DFT results

We ran r²SCAN on Ti8Ta2Nb in C2/m and found that its states at the Fermi level per eV per atom of its element (Ti 3d) is 1.12, its states at the Fermi level per eV per atom of its element (Ta 5d) is 0.84 and its states at the Fermi level per eV per atom of its element (Nb 4d) is 0.86.

We ran r2SCAN+rVV10 on the Mössbauer hyperfine parameters of 155Gd in RbGd2AgS4 in No. 63 and found that its isomer shift against a source in SmPd3 (Gd) is 0.56 mm/s, its quadrupole coupling (Gd) is 1.82 mm/s, its field gradient Vzz (Gd) is 4.13 ×10²¹ V/m² and its field gradient's asymmetry (Gd) is 0.01.

We ran r²SCAN on Sc2Co3Ir in No. 166 and found that its mean Bader basin volume (Sc) is 10.6 Å³, its mean Bader basin volume (Co) is 14.3 Å³ and its mean Bader basin volume (Ir) is 23.1 Å³.

When AsTe in No. 225 is calculated with r2SCAN+rVV10, the shear modulus is 22.9 GPa, the Young's modulus is 61.9 GPa, the Poisson ratio is 0.35, the density is 6.63 g/cm³, the hydrostatic bulk modulus is 70.7 GPa and the universal anisotropy index is 3.9.

We ran r²SCAN on ZrVO4F in C2/m and found that its hole mass (at 8° from c) is 3.5 m_e and its hole mass (at 8° from the normal to the bc plane) is 8.9 m_e.

When NaPu(CO3)2 in No. 26 is calculated with r2SCAN+U, the calculated least direct gap is 1.91 eV and the calculated band gap with spin-orbit coupling is 1.63 eV.

We ran r²SCAN on ZrCuGe2 in No. 129 and found that its states at the Fermi level is 0.40 per eV per atom.

When Ni3S2 in P-421m is calculated with r²SCAN, the formation energy is -0.39 eV/atom. In experiments on Ni3S2 (R32), the formation enthalpy is -216 kJ/mol (298.15 K, high-temperature oxide-melt solution calorimetry).

When BaCuPuO5 in No. 15 is calculated with r2SCAN+U, the magnetic moment is 0.00 μB/atom.

We ran r2SCAN+rVV10 on CF4 in No. 15 and found that its mean Bader charge (C) is 2.66 e and its mean Bader charge (F) is -0.67 e.

When CrFe4Rh in F-43m is calculated with r²SCAN, the elastic constant (C11) is 247 GPa, the elastic constant (C12) is 119 GPa and the elastic constant (C44) is 114 GPa.

When Zr2Se in No. 58 is calculated with r²SCAN, the elastic constant (C44) is 91.7 GPa, the elastic constant (C55) is 76.7 GPa and the elastic constant (C66) is 43.0 GPa.

When CsNb4Cl11 in No. 51 is calculated with r²SCAN, the electrons per atom (filled shells, Cs 5p) is 6.0, the band centre from the valence band top (filled shells, Cs 5p) is -8.75 eV, the electrons per atom (filled shells, Nb 4d) is 3.8, the band centre from the valence band top (filled shells, Nb 4d) is -3.01 eV, the electrons per atom (filled shells, Cl 3p) is 5.3 and the band centre from the valence band top (filled shells, Cl 3p) is -4.76 eV.

When RbBa2TaO5 in No. 71 is calculated with r²SCAN, the hole mass (along b) is 4.0 m_e, the hole mass (along c) is 7.2 m_e and the hole mass (along a) is 7.6 m_e.

We ran r2SCAN shifted to the HSE06 gap on Ga2(HPO3)3·4H2O in P21 and found that its refractive index at long wavelengths is 1.55, its electronic permittivity is 2.41, its refractive index at 589 nm is 1.56, its birefringence at long wavelengths is 0.013, its birefringence at 589 nm is 0.013 and its Abbe number is 73.

We ran r²SCAN on KInMo2O8 in No. 62 (remark: elastically unstable) and found that its density is 4.11 g/cm³.